Simulation summary

PET-OMat-S (machine-learned potential) run on hexagonal tin platinum germanide SnPt3Ge2 in No. 191 (remark: doubtful: it relaxed to a cell whose proportions differ from the given one's by over 8%) finished: modulus of rigidity (Hill average) = 15.93 GPa, Young's modulus E in the Hill approximation = 46.02 GPa, elastic stiffness coefficient c11 = 160.7 GPa, elastic stiffness coefficient c12 = 154.8 GPa, elastic stiffness coefficient c13 = 97.83 GPa, elastic stiffness coefficient c33 = 211.9 GPa
r²SCAN run on Ta3Ag in Cmmm finished: electrical resistivity at 300 K = 23 micro-ohm cm
HSE06 run on CaCu2Se2 in P-3m1 finished: formation energy from the elements = -1.0 eV/atom
r²SCAN run on monoclinic potassium bromide KBr2 in No. 12, under biaxial strain of +1.5% in the (100) plane finished: lowest zone-center optical phonon frequency (negative if imaginary) = 30.17 1/cm
HSE06 run on monoclinic CaCdZnTe2Se in No. 5 finished: computed Eg^dir = 2.054 eV
TASK run on trigonal scandium indium aluminum nitride Sc3In2AlN6 in No. 164 finished: electron band mass = 0.63 m0
r²SCAN run on cubic ordered NiSn0.5Ge1.5 in No. 224 (remark: doubtful) finished: density of states within about 0.4 eV of the Fermi energy = 0.333 states/eV per atom
GGA-PBEsol run on tetragonal Ir-Pt compound IrPt2 in No. 139 finished: electrical resistivity at 300 K = 12 micro-ohm cm
r²SCAN run on TiGeAs in I4mm finished: atomic volume = 16 Å³/atom
GGA-PBEsol run on trigonal indium gallium antimonide In2GaSb3 in No. 156 finished: modulus of rigidity (Hill average) = 21.69 GPa, Young's modulus E in the Hill approximation = 55.99 GPa, elastic stiffness coefficient c11 = 76.57 GPa, elastic stiffness coefficient c12 = 30.30 GPa, elastic stiffness coefficient c13 = 26.48 GPa, elastic stiffness coefficient c33 = 81.46 GPa
GGA-PBEsol run on Nb3W2Mo in P2/m finished: Debye temperature (elastic) = 350.4 K
AM05 run on trigonal barium lanthanum zinc silicide BaLaZn2Si2 in No. 164, under biaxial strain of +2% in the (0001) plane finished: density of states within about 0.2 eV of the Fermi energy = 0.619 states/eV per atom
GGA-PBEsol run on monoclinic Y6Ge3Se2S in No. 12 finished: atomic volume = 24 Å³/atom
r²SCAN run on orthorhombic La-Ag-Pt-Tl compound LaAgPt2Tl2 in No. 66 finished: lowest zone-center optical phonon frequency (negative if imaginary) = -59.16 1/cm
vdW-DF2 run on AgZnCl3 in Cmc21 (remark: without LO-TO splitting) finished: highest optical phonon frequency at Γ = 283 1/cm
MACE-MPA-0 (machine-learned potential) run on tetragonal La-Rh-Cu compound LaRh2Cu4 in No. 139 finished: modulus of rigidity (Hill average) = 32.25 GPa, Young's modulus E in the Hill approximation = 88.54 GPa, elastic stiffness coefficient c11 = 149.9 GPa, elastic stiffness coefficient c12 = 103.0 GPa, elastic stiffness coefficient c13 = 82.57 GPa, elastic stiffness coefficient c33 = 211.2 GPa
r²SCAN run on monoclinic Zn3AsCl3 in No. 6 finished: unit-cell edge length a = 6.548 Å, cell length b = 4.036 Å, lattice parameter c = 6.729 Å, ρ = 3.528 g/cm3, mean nearest-neighbour (NN) spacing = 2.352 Å, angle β between the conventional lattice vectors a and c = 92.60 degrees
r²SCAN+D3(BJ) run on triclinic H2InCl5 in No. 1 finished: atomic volume = 24 Å³/atom
HSE06 run on Zr2Ru3PdSi3 in Amm2 finished: density of states within about 0.2 eV of the Fermi energy = 0.475 states/eV per atom
GGA-PBEsol run on Mo2PtNi in Pmm2, on the lattice of Mo2PtAg finished: electron-phonon coupling constant λ = 0.474, electron mean free path (EMFP) at 300 K = 3.603 nm
r²SCAN run on tetragonal Lu-Zr-Ti-Co compound LuZrTi4Co6 in No. 139 finished: ρ = 7.735 g/cm3, mean nearest-neighbour (NN) spacing = 2.615 Å, unit-cell edge length a = 4.330 Å, lattice parameter c = 18.58 Å, mean Zr-site bond distance (CN = 14) = 2.931 Å
HSE12s run on tetragonal Sc-Ru-In compound Sc4Ru3In in No. 123 finished: density of states within about 0.2 eV of the Fermi energy = 0.443 states/eV per atom
HISS run on VMoPt4 in Pmmm finished: atomic volume = 14 Å³/atom
r²SCAN run on rhombohedral scandium indium oxide ScInO3 in No. 148 finished: computed bandgap energy = 3.9 eV
GGA-PBEsol run on tetragonal Sc-Ag-In compound Sc2AgIn in No. 123, pressurized to 1 GPa finished: atomic volume = 20 Å³/atom
HSE06 run on cubic Sc-Ag compound ScAg5 in No. 216 finished: longitudinal wave velocity of the polycrystalline aggregate = 3.866 km s⁻¹, shear sound speed (polycrystalline) = 1.874 km s⁻¹, Debye temperature (elastic) = 234.8 K
PET-OMat-S (machine-learned potential) run on orthorhombic Sc-Cr compound Sc5Cr in No. 65 (remark: not the ground state) finished: lowest zone-center optical phonon frequency (negative if imaginary) = 70.85 1/cm
HSE06 run on orthorhombic scandium germanide ScGe in No. 63, biaxially strained by +1.6% in the (001) plane, cell otherwise fixed finished: density of states within about 0.2 eV of the Fermi energy = 0.389 states/eV per atom, Fermi-surface average of vF = 5.860 10⁵ m/s, ΔE vs. the undeformed cell = 7.022 meV per atom, mean in-plane normal stress in the tension-positive convention = 3.527 GPa
evGW0@PBEsol run on orthorhombic Ca2CO4 in No. 62 finished: computed Eg^dir = 6.429 eV
SOGGA11 run on FeSi-type RuSi, uniaxially strained by -1% along [110] finished: computed bandgap energy = 0.1 eV; vs experiment: unstrained RuSi (P213): band gap = 0.26 eV (electrical transport)
rVV10 run on Ti2Ge in I4/mmm finished: density of states within about 0.2 eV of the Fermi energy = 0.741 states/eV per atom, Fermi-surface average of vF = 2.165 10⁵ m/s
SOGGA11-X run on wurtzite SiC, under uniaxial strain of +1% in the [11-20] direction, other dimensions fixed finished: computed bandgap energy = 5.1 eV; vs experiment: unstrained SiC (2H, P63mc): band gap = 3.33 eV